{"compound": "Ca2PdAl3", "space_group": "R-3m, No. 166", "method": "MACE-MPA-0 (machine-learned potential)", "V/N [Å³ per atom]": 20}
{"compound": "La4Ga2Al4SnGe", "space_group": "Imm2, No. 44", "method": "MACE-MPA-0 (machine-learned potential)", "V/N [Å³ per atom]": 25}
{"compound": "Ag2CdGeS4", "space_group": "I-4, No. 82", "method": "vdW-DF2", "V/N [Å³ per atom]": 26}
{"compound": "HfTiMnAu", "space_group": "P4mm, No. 99", "method": "AM05", "V/N [Å³ per atom]": 16}
{"compound": "hcp aluminum", "space_group": "P63/mmc, No. 194", "system": "+1.6% uniaxial strain along [0001]", "experiment": "unstrained Al (Fm-3m): volume 16.41 Å³/atom (diffraction)", "method": "r2SCAN", "V/N [Å³ per atom]": 16}
{"compound": "Ru2Pt3Ag", "space_group": "P4/mmm, No. 123", "method": "MACE-MPA-0 (machine-learned potential)", "V/N [Å³ per atom]": 15}
{"compound": "Ti3Ga", "space_group": "Pm-3m, No. 221", "experiment": "Ti3Ga (P63/mmc): volume 16.54 Å³/atom (diffraction)", "method": "r2SCAN", "V/N [Å³ per atom]": 16}
{"compound": "rutile tin dioxide", "space_group": "P42/mnm, No. 136", "system": "-1.5% uniaxial strain along [110]", "experiment": "unstrained SnO2 (P42/mnm): volume 11.92 Å³/atom (diffraction)", "method": "mBEEF", "V/N [Å³ per atom]": 12}
{"compound": "Mg5GaSn", "space_group": "P4/mmm, No. 123", "method": "OFR2", "V/N [Å³ per atom]": 21}
{"compound": "thionyl chloride", "space_group": "P21/m, No. 11", "method": "PBEsol+D3", "remark": "doubtful: it relaxed to a cell whose proportions differ from the given one's by over 8%", "V/N [Å³ per atom]": 22}
{"compound": "CdSn2I6", "space_group": "C2/m", "method": "LDA", "V/N [Å³ per atom]": 37}
{"compound": "Cu2HgSiSeTe3", "space_group": "Cm, No. 8", "method": "SevenNet-l3i5 (machine-learned potential)", "V/N [Å³ per atom]": 27}
{"compound": "tetragonal tin monoxide", "system": "-3% uniaxial strain along [110]", "experiment": "unstrained SnO (P4/nmm): volume 18.13 Å³/atom (296 K, diffraction)", "method": "HSE06+D3(BJ)", "V/N [Å³ per atom]": 16}
{"compound": "CuAlTe2", "space_group": "Pm", "system": "at 0.5 GPa", "method": "rVV10", "V/N [Å³ per atom]": 26}
{"compound": "ScRhNiCu", "space_group": "F-43m, No. 216", "method": "HSE06", "V/N [Å³ per atom]": 14}
{"compound": "Au2BrI", "space_group": "P-421m, No. 113", "system": "+1% uniaxial strain along [110]", "method": "rVV10", "V/N [Å³ per atom]": 31}
{"compound": "CoNiGe2", "space_group": "Pmc21, No. 26", "method": "N12", "remark": "doubtful: it relaxed to a cell whose proportions differ from the given one's by over 8%", "V/N [Å³ per atom]": 13}
{"compound": "Ca2HfZrSbP3", "space_group": "Pm, No. 6", "method": "rev-vdW-DF2", "V/N [Å³ per atom]": 23}
{"compound": "Ta2V3Ni", "space_group": "R-3m, No. 166", "method": "r2SCAN", "V/N [Å³ per atom]": 14}
{"compound": "Ag2HgSiSe4", "space_group": "I-42m, No. 121", "method": "HISS", "V/N [Å³ per atom]": 26}
{"compound": "AuInI4", "space_group": "I-4, No. 82", "method": "r2SCAN", "V/N [Å³ per atom]": 42}
{"compound": "germanium dioxide", "space_group": "P1, No. 1", "experiment": "GeO2 (P42/mnm): volume 9.22 Å³/atom (diffraction)", "method": "HISS", "V/N [Å³ per atom]": 20}
{"compound": "Cd3MgS2Te2", "space_group": "R3m, No. 160", "method": "PET-OMAD-S (machine-learned potential)", "V/N [Å³ per atom]": 29}
{"compound": "BeZnS2", "space_group": "P-4m2, No. 115", "system": "-3% biaxial strain in the (001) plane", "method": "WC", "V/N [Å³ per atom]": 16}
{"compound": "HfZr5Ga3O3", "space_group": "Cm", "method": "MACE-MPA-0 (machine-learned potential)", "remark": "doubtful: it relaxed to a cell whose proportions differ from the given one's by over 8%", "V/N [Å³ per atom]": 16}
{"compound": "Cd3Sc3Sb3SeS2", "space_group": "Cm", "method": "HSE06", "V/N [Å³ per atom]": 31}
{"compound": "Ba5SSe4", "space_group": "Immm, No. 71", "system": "+2.4% uniaxial strain along [010]", "method": "optPBE-vdW", "V/N [Å³ per atom]": 37}
{"compound": "NbPt2Zn3", "space_group": "P4/mmm, No. 123", "method": "HSE12s", "V/N [Å³ per atom]": 15}
{"compound": "K2Na2SiCN4", "space_group": "Cm", "method": "r2SCAN", "V/N [Å³ per atom]": 18}
{"compound": "SrO4Cl2", "space_group": "Ccce", "experiment": "volume 16.28 Å³/atom (293 K, diffraction)", "method": "r²SCAN+rVV10", "V/N [Å³ per atom]": 15}
{"compound": "YAgZnAl2", "space_group": "I4mm, No. 107", "method": "PBEsol", "V/N [Å³ per atom]": 19}
{"compound": "Zr2CO", "space_group": "R-3m, No. 166", "system": "at 4 GPa", "method": "LDA", "V/N [Å³ per atom]": 12}